DFT (r2SCAN) gives BaAgAs (P63/mmc, #194) a cell length a of 4.626 Å and a c of 8.998 Å. In the lab, BaAgAs (P63/mmc) shows a = 4.607, c = 8.915 Å (powder XRD).